Benchmark for MoP (P-6m2)

### Density
| source | value | notes |
|---|---|---|
| expt. | 7.34 g/cm³ | - |
| expt. | 7.5 g/cm³ | - |
| PBEsol | 7.451 g/cm³ | calculated |
| r²SCAN | 7.31 g/cm³ | calculated |
| PBE | 7.25 g/cm³ | calculated |
| r²SCAN+D4 | 7.37 g/cm³ | calculated |
| r²SCAN+rVV10 | 7.35 g/cm³ | calculated |
| LDA | 7.529 g/cm³ | calculated |

### Lattice constant a
| source | value | notes |
|---|---|---|
| expt. | 3.23 Å | hP2 |
| expt. | 3.222 Å | hexagonal |
| expt. | 3.226 Å | WC-type hexagonal, single crystal, 300 K, single-crystal X-ray diffraction |
| expt. | 3.22 Å | - |
| PBEsol | 3.208 Å | calculated |
| PBE | 3.242 Å | calculated |
| LDA | 3.197 Å | calculated |
| r²SCAN | 3.236 Å | calculated |